DFT results

Calculations on ZrSnS2Se2 in P2/m with PBE+D3(BJ) yield a lattice constant a of 5.885 Å, a lattice constant b of 3.711 Å, a lattice constant c of 6.582 Å, a density of 5.001 g/cm³, a mean distance to the nearest neighbour of 2.621 Å and a β of the conventional cell of 93.80 °.
Calculations on ε-ZrH2 in I4/mmm with r2SCAN yield a lattice constant a of 3.529 Å and a lattice constant c of 4.411 Å. Experimentally, it has a = 3.506, c = 4.455 Å (diffraction).
Calculations on silicon substituting for nitrogen (SiN) in InAlNSb in R3m (1-in-7 replacement) with LDA yield a lattice constant a of 3.890 Å, a lattice constant c of 19.80 Å, a mean distance from the doped site to its nearest neighbour of 2.362 Å and a change in volume per atom of 3.650 %.
Calculations on TiMoTe4 in P-6m2 (at a (0001) biaxial strain of +1.5%) with rev-vdW-DF2 yield a lattice constant a of 3.691 Å and a lattice constant c of 13.61 Å.
Calculations on diamond cubic Sn with r2SCAN yield a lattice constant a of 6.567 Å. Measurements on it find a = 6.489 Å (gray, 298 K).
With r2SCAN, we obtain for SnGe3 in P-3m1 a lattice constant a of 4.169 Å, a lattice constant c of 13.72 Å, a density of 5.414 g/cm³, a mean distance to the nearest neighbour of 2.502 Å and a shortest distance between two atoms other than H of 2.460 Å.
With r2SCAN, we obtain for sulfur substituting for nitrogen (SN) (site 6 of 6) in Hf2ZrTa3N6 in P3m1 (1-in-24 replacement) a lattice constant a of 3.057 Å, a lattice constant c of 16.82 Å, a mean distance from the doped site to its 6 nearest neighbours of 2.385 Å and a change in volume per atom of 2.017 %.
Calculations on arsenic substituting for germanium (AsGe) in Si2CGe in I-42d (1-in-8 replacement) with r2SCAN yield a lattice constant a of 4.991 Å, a lattice constant c of 9.535 Å, a mean distance from the doped site to its 4 nearest neighbours of 2.394 Å and a change in volume per atom of -0.351 %.
With PBEsol, we obtain for phosphorus substituting for carbon (PC) in Ag2Mg2CO in R3m (1 in every 4, with -0.8% equibiaxial strain parallel to (0001) in the ordered crystal's frame) a lattice constant a of 3.186 Å, a lattice constant c of 30.81 Å, a mean distance from the doped site to its 6 nearest neighbours of 2.473 Å and a change in volume per atom of 2.372 %.
With PBE, we obtain for Cd2Zn3S4Se in R3m a lattice constant a of 4.016 Å and a lattice constant c of 49.66 Å.
With PBEsol, we obtain for In2GaN3 in P6_3mc a lattice constant a of 3.417 Å and a lattice constant c of 16.75 Å.
With PBE+D3(BJ), we obtain for Nb substituting for Ta in TaMoS2Se2 in P-6m2 (1 in 4) a lattice constant a of 3.290 Å, a lattice constant c of 12.28 Å, a mean distance from the doped site to its 6 nearest neighbours of 2.467 Å and a change in volume per atom of -0.129 %.
Calculations on VFe3N in P4/mmm with PBEsol (remark: doubtful) yield a lattice constant a of 3.667 Å, a lattice constant c of 3.830 Å, a density of 7.498 g/cm³, a mean distance to the nearest neighbour of 2.001 Å and a mean distance from Fe to its 2 nearest neighbours of 2.086 Å.
Calculations on Ga15GeAs11Sb3 in Cm with LDA yield a lattice constant a of 6.995 Å, a lattice constant b of 12.12 Å and a lattice constant c of 16.66 Å.
With PBE+D3(BJ), we obtain for Sb2Se2Te in R3m (at a (0001) biaxial strain of +2%) a lattice constant a of 4.189 Å and a lattice constant c of 28.01 Å. Experiment gives unstrained Sb2Se2Te (R3m) a = 4.112, c = 29.495 Å (diffraction).
Calculations on Cs2Pt3S4 in Fmmm with PBEsol yield a lattice constant a of 6.417 Å, a lattice constant b of 10.91 Å, a lattice constant c of 13.58 Å, a density of 6.842 g/cm³, a mean distance to the nearest neighbour of 2.639 Å and a mean distance from Cs to its 17 nearest neighbours of 3.827 Å. Experiment gives it a = 6.39, b = 10.86, c = 13.6 Å (diffraction, on the paper's own axes).
Calculations on HfSiO4 in F-43m with PBE yield a lattice constant a of 8.244 Å, a density of 3.207 g/cm³, a mean distance to the nearest neighbour of 1.684 Å and a shortest distance between two atoms of 1.633 Å. In experiments on HfSiO4 (zircon type (hafnon), I41/amd), the density is 6.95 g/cm³ (synthetic).
With r2SCAN, we obtain for WGeSi in Cm a lattice constant a of 8.627 Å, a lattice constant b of 3.268 Å and a lattice constant c of 12.66 Å.
With r2SCAN, we obtain for ScGaAl2P4 in P4/mmm a lattice constant a of 3.642 Å, a lattice constant c of 10.28 Å, a density of 3.564 g/cm³, a mean distance to the nearest neighbour of 2.524 Å and a shortest distance between two atoms of 2.476 Å.
Calculations on SnGeSe4 in P2/m with PBE+D3(BJ) yield a lattice constant a of 5.930 Å, a lattice constant b of 3.721 Å, a lattice constant c of 6.465 Å, a density of 5.904 g/cm³, a mean distance to the nearest neighbour of 2.619 Å and a β of the conventional cell of 90.04 °.
Calculations on Nb2AsP in Pc with PBE yield a lattice constant a of 4.824 Å, a lattice constant b of 4.823 Å and a lattice constant c of 6.269 Å.
With PBEsol, we obtain for tin substituting for gallium (SnGa) (site 2 of 2) in InGa2Al3P6 in Cm (1-in-6 replacement) a lattice constant a of 14.49 Å, a lattice constant b of 3.965 Å, a lattice constant c of 9.290 Å, a mean distance from the doped site to its 4 nearest neighbours of 2.545 Å and a change in volume per atom of 1.587 %.
Calculations on CuCd2GaS4 in I-42m with r2SCAN yield a lattice constant a of 5.557 Å and a lattice constant c of 11.30 Å.
Calculations on I substituting for Se (site 3 of 3) in W2SSe3 in P-6m2 (1 in 18) with r2SCAN+D3(BJ) yield a lattice constant a of 3.271 Å, a lattice constant c of 26.03 Å, a mean distance from the doped site to its 3 nearest neighbours of 2.802 Å and a change in volume per atom of 1.229 %.
Calculations on zinc substituting for indium (ZnIn) in InNa3O2 in Pmmm (1-in-4 replacement) with r2SCAN yield a lattice constant a of 3.394 Å, a lattice constant b of 4.376 Å, a lattice constant c of 6.834 Å, a mean distance from the doped site to its 2 nearest neighbours of 1.768 Å and a change in volume per atom of -0.482 %.
Calculations on oxygen substituting for carbon (OC) (next to 5 Hf and 1 Nb) in Hf4NbC5 in I4/mmm (dopant: O, 20%) with PBEsol yield a lattice constant a of 3.215 Å, a lattice constant c of 22.91 Å, a mean distance from the doped site to its 6 nearest neighbours of 2.316 Å and a change in volume per atom of -0.797 %.
Calculations on Ga3AlS6 in R3 with r2SCAN yield a lattice constant a of 6.117 Å, a lattice constant c of 16.59 Å, a density of 3.972 g/cm³, a mean distance to the nearest neighbour of 2.382 Å and a mean distance from Ga to its 6 nearest neighbours of 2.466 Å.
With PBE+D3(BJ), we obtain for 6R-PbI2 in R-3m a lattice constant a of 4.550 Å, a lattice constant c of 21.16 Å, a density of 6.054 g/cm³, a mean distance to the nearest neighbour of 3.238 Å and a mean spacing of the layers of 7.053 Å. When PbI2 (R-3m) is measured, a = 4.557, c = 20.937 Å (diffraction). When PbI2 (2H, P-3m1) is measured, the density is 6.16 g/cm³.
Calculations on copper substituting for platinum (CuPt) in FePtNi in P3m1 (dopant: Cu, 11.1%) with PBEsol yield a lattice constant a of 2.624 Å, a lattice constant c of 6.249 Å, a mean distance from the doped site to its 12 nearest neighbours of 2.614 Å and a change in volume per atom of -1.377 %.
Calculations on silicon substituting for nitrogen (SiN) (next to 2 In and 4 Sc) in YSc2In2N5 in Immm (dopant: Si, 20%) with PBE yield a lattice constant a of 3.228 Å, a lattice constant b of 5.696 Å, a lattice constant c of 16.67 Å, a mean distance from the doped site to its 6 nearest neighbours of 2.782 Å and a change in volume per atom of 19.59 %.
With PBEsol, we obtain for an atomically thin sheet of SnC a lattice constant a of 3.559 Å, a mean distance to the nearest neighbour of 2.055 Å, a height between the outermost atoms of 0.000 Å and a mean distance from Sn to its 3 nearest neighbours of 2.055 Å.
Calculations on AlInGaPSb2 in P2_1 with r2SCAN yield a lattice constant a of 6.067 Å, a lattice constant b of 6.056 Å and a lattice constant c of 9.558 Å.